{"compound": "rock-salt CaSe", "space_group": "Fm-3m", "method": "vdW-DF-cx", "isotropic shear modulus [GPa]": 35.4, "isotropic Young's modulus [GPa]": 86.4, "isotropic Poisson's ratio": 0.220, "elastic constant C11 [GPa]": 120, "elastic constant C12 [GPa]": 17.0, "elastic constant C13 [GPa]": 17.0}
{"compound": "CeRhIn5", "space_group": "P4/mmm", "experimental value": "C11 = 146.7 GPa (tetragonal HoCoGa5 type, single crystal, 300 K, resonant ultrasound spectroscopy), C12 = 45.8 GPa (tetragonal HoCoGa5 type, single crystal, 300 K, resonant ultrasound spectroscopy), C13 = 54 GPa (tetragonal HoCoGa5 type, single crystal, 300 K, resonant ultrasound spectroscopy)", "method": "AM05", "isotropic shear modulus [GPa]": 46.9, "isotropic Young's modulus [GPa]": 118, "isotropic Poisson's ratio": 0.255, "elastic constant C11 [GPa]": 147, "elastic constant C12 [GPa]": 38.2, "elastic constant C13 [GPa]": 53.4}
{"compound": "greenockite (CdS)", "experimental value": "shear modulus = 15 GPa, Young's modulus = 42 GPa, Poisson's ratio = 0.38 (hexagonal, polycrystal, 293 K), C11 = 84.3 GPa (wurtzite), C12 = 52.08 GPa (hexagonal, single crystal, 298 K), C13 = 45.67 GPa (hexagonal, single crystal, 298 K)", "method": "OFR2", "isotropic shear modulus [GPa]": 16.2, "isotropic Young's modulus [GPa]": 44.6, "isotropic Poisson's ratio": 0.379, "elastic constant C11 [GPa]": 85.0, "elastic constant C12 [GPa]": 53.8, "elastic constant C13 [GPa]": 46.0}
{"compound": "scheelite-type CaMoO4", "space_group": "I41/a", "experimental value": "shear modulus = 39.9 GPa (powellite, single crystal, 298 K, isotropic average), Young's modulus = 103 GPa, Poisson's ratio = 0.291 (293 K, Hill average from single-crystal elastic constants), C11 = 144 GPa (single crystal, 293 K), C12 = 64.8 GPa (single crystal, 293 K), C13 = 44.6 GPa (single crystal)", "method": "revTPSS", "isotropic shear modulus [GPa]": 36.4, "isotropic Young's modulus [GPa]": 94.5, "isotropic Poisson's ratio": 0.297, "elastic constant C11 [GPa]": 139, "elastic constant C12 [GPa]": 61.1, "elastic constant C13 [GPa]": 45.2}
{"compound": "filled skutterudite CeFe4P12", "space_group": "Im-3", "method": "vdW-DF2", "isotropic shear modulus [GPa]": 107, "isotropic Young's modulus [GPa]": 245, "isotropic Poisson's ratio": 0.144, "elastic constant C11 [GPa]": 264, "elastic constant C12 [GPa]": 40.1, "elastic constant C13 [GPa]": 40.1}
{"compound": "B2 TiNi", "space_group": "Pm-3m", "experimental value": "Young's modulus = 83 GPa (austenite), Poisson's ratio = 0.33 (austenite), C11 = 180 GPa (B2), C12 = 150 GPa (B2); TiNi (phase not stated): shear modulus = 27 GPa (parent (austenite) phase)", "method": "optB88-vdW", "isotropic shear modulus [GPa]": 24.4, "isotropic Young's modulus [GPa]": 69.8, "isotropic Poisson's ratio": 0.430, "elastic constant C11 [GPa]": 180, "elastic constant C12 [GPa]": 160, "elastic constant C13 [GPa]": 160}
{"compound": "rock-salt EuSe", "space_group": "Fm-3m", "experimental value": "C11 = 116 GPa (cubic, 77 K), C12 = 12 GPa (cubic, 77 K)", "method": "BLYP", "isotropic shear modulus [GPa]": 28.7, "isotropic Young's modulus [GPa]": 68.9, "isotropic Poisson's ratio": 0.200, "elastic constant C11 [GPa]": 92.6, "elastic constant C12 [GPa]": 11.0, "elastic constant C13 [GPa]": 11.0}
{"compound": "wakefieldite (CeVO4)", "method": "B3LYP", "isotropic shear modulus [GPa]": 39.8, "isotropic Young's modulus [GPa]": 107, "isotropic Poisson's ratio": 0.340, "elastic constant C11 [GPa]": 191, "elastic constant C12 [GPa]": 34.1, "elastic constant C13 [GPa]": 74.7}
{"compound": "alpha-Mg3Bi2", "experimental value": "shear modulus = 13.4 GPa (resonant ultrasound spectroscopy), Young's modulus = 36 GPa (by resonant ultrasound spectroscopy)", "method": "AM05", "isotropic shear modulus [GPa]": 16.3, "isotropic Young's modulus [GPa]": 42.8, "isotropic Poisson's ratio": 0.317, "elastic constant C11 [GPa]": 63.1, "elastic constant C12 [GPa]": 34.1, "elastic constant C13 [GPa]": 22.3}
{"compound": "cubic Laves phase CaAl2", "experimental value": "Young's modulus = 85.5 GPa (nanoindentation), C11 = 97 GPa", "method": "AM05", "isotropic shear modulus [GPa]": 45.3, "isotropic Young's modulus [GPa]": 109, "isotropic Poisson's ratio": 0.203, "elastic constant C11 [GPa]": 122, "elastic constant C12 [GPa]": 30.6, "elastic constant C13 [GPa]": 30.6}
{"compound": "Cr2GaC", "space_group": "P6_3/mmc", "method": "r²SCAN+D3", "isotropic shear modulus [GPa]": 98.0, "isotropic Young's modulus [GPa]": 241, "isotropic Poisson's ratio": 0.229, "elastic constant C11 [GPa]": 269, "elastic constant C12 [GPa]": 96.6, "elastic constant C13 [GPa]": 77.7}
{"compound": "InNbO4", "space_group": "P2/c", "method": "HSEsol", "isotropic shear modulus [GPa]": 73.2, "isotropic Young's modulus [GPa]": 195, "isotropic Poisson's ratio": 0.334, "elastic constant C11 [GPa]": 288, "elastic constant C12 [GPa]": 164, "elastic constant C13 [GPa]": 166}
{"compound": "InVO4", "space_group": "Cmcm", "method": "BLYP", "isotropic shear modulus [GPa]": 39.6, "isotropic Young's modulus [GPa]": 101, "isotropic Poisson's ratio": 0.276, "elastic constant C11 [GPa]": 181, "elastic constant C12 [GPa]": 59.2, "elastic constant C13 [GPa]": 59.7}
{"compound": "filled skutterudite PrFe4P12", "method": "rVV10", "isotropic shear modulus [GPa]": 111, "isotropic Young's modulus [GPa]": 264, "isotropic Poisson's ratio": 0.188, "elastic constant C11 [GPa]": 295, "elastic constant C12 [GPa]": 64.1, "elastic constant C13 [GPa]": 64.1}
{"compound": "delta-AlO(OH)", "space_group": "Pmn2_1", "experimental value": "shear modulus = 145.2 GPa (single crystal, Brillouin scattering)", "method": "r²SCAN+D4", "isotropic shear modulus [GPa]": 152, "isotropic Young's modulus [GPa]": 355, "isotropic Poisson's ratio": 0.169, "elastic constant C11 [GPa]": 442, "elastic constant C12 [GPa]": 74.6, "elastic constant C13 [GPa]": 103}
{"compound": "rhombohedral BiFeO3", "space_group": "R3c", "experimental value": "C11 = 215 GPa (by acoustic pump-probe spectroscopy, on a single crystal)", "method": "r²SCAN+rVV10", "isotropic shear modulus [GPa]": 43.3, "isotropic Young's modulus [GPa]": 116, "isotropic Poisson's ratio": 0.341, "elastic constant C11 [GPa]": 238, "elastic constant C12 [GPa]": 134, "elastic constant C13 [GPa]": 59.1}
{"compound": "Ba4Ru3O10", "space_group": "Cmce", "method": "rev-vdW-DF2", "isotropic shear modulus [GPa]": 46.0, "isotropic Young's modulus [GPa]": 121, "isotropic Poisson's ratio": 0.313, "elastic constant C11 [GPa]": 178, "elastic constant C12 [GPa]": 75.5, "elastic constant C13 [GPa]": 70.0}
{"compound": "rock-salt EuO", "experimental value": "C11 = 192 GPa (78 K), C12 = 42.5 GPa (78 K)", "method": "PBEsol", "isotropic shear modulus [GPa]": 71.2, "isotropic Young's modulus [GPa]": 176, "isotropic Poisson's ratio": 0.238, "elastic constant C11 [GPa]": 239, "elastic constant C12 [GPa]": 49.0, "elastic constant C13 [GPa]": 49.0}
{"compound": "ZnSe", "experimental value": "shear modulus = 29.1 GPa, Young's modulus = 70.3 GPa (polycrystal, CVD material), Poisson's ratio = 0.28 (sphalerite, CVD material), C11 = 81 GPa (cubic ZnS structure), C12 = 50.2 GPa (cubic, single crystal, 298 K)", "method": "revPBE", "isotropic shear modulus [GPa]": 26.4, "isotropic Young's modulus [GPa]": 67.8, "isotropic Poisson's ratio": 0.282, "elastic constant C11 [GPa]": 74.5, "elastic constant C12 [GPa]": 40.5, "elastic constant C13 [GPa]": 40.5}
{"compound": "brucite Mg(OH)2", "space_group": "P-3m1", "experimental value": "shear modulus = 35.8 GPa (Brillouin elastic constants), C11 = 156.7 GPa (brucite, trigonal, single crystal, 300 K, Brillouin scattering), C12 = 44.4 GPa (brucite (CdI2-type, trigonal), single crystal, 300 K, Brillouin spectroscopy), C13 = 12 GPa (brucite, trigonal, single crystal, 300 K, Brillouin scattering)", "method": "r²SCANh", "isotropic shear modulus [GPa]": 42.1, "isotropic Young's modulus [GPa]": 101, "isotropic Poisson's ratio": 0.194, "elastic constant C11 [GPa]": 175, "elastic constant C12 [GPa]": 49.6, "elastic constant C13 [GPa]": 13.5}
{"compound": "CaZn2", "space_group": "Imma", "method": "r²SCANh", "isotropic shear modulus [GPa]": 27.8, "isotropic Young's modulus [GPa]": 70.0, "isotropic Poisson's ratio": 0.261, "elastic constant C11 [GPa]": 119, "elastic constant C12 [GPa]": 12.5, "elastic constant C13 [GPa]": 33.1}
{"compound": "orthorhombic EuMnO3", "method": "LDA", "isotropic shear modulus [GPa]": 85.3, "isotropic Young's modulus [GPa]": 222, "isotropic Poisson's ratio": 0.302, "elastic constant C11 [GPa]": 272, "elastic constant C12 [GPa]": 108, "elastic constant C13 [GPa]": 145}
{"compound": "orthorhombic NiSi", "space_group": "Pnma", "experimental value": "NiSi (Pnma): Young's modulus = 132 GPa (average for polycrystalline thin film)", "method": "RPBE", "isotropic shear modulus [GPa]": 73.9, "isotropic Young's modulus [GPa]": 192, "isotropic Poisson's ratio": 0.297, "elastic constant C11 [GPa]": 254, "elastic constant C12 [GPa]": 154, "elastic constant C13 [GPa]": 85.7}
{"compound": "AgAuTe4", "space_group": "P2/c", "method": "r²SCAN0", "isotropic shear modulus [GPa]": 18.5, "isotropic Young's modulus [GPa]": 46.6, "isotropic Poisson's ratio": 0.259, "elastic constant C11 [GPa]": 62.2, "elastic constant C12 [GPa]": 24.1, "elastic constant C13 [GPa]": 22.5}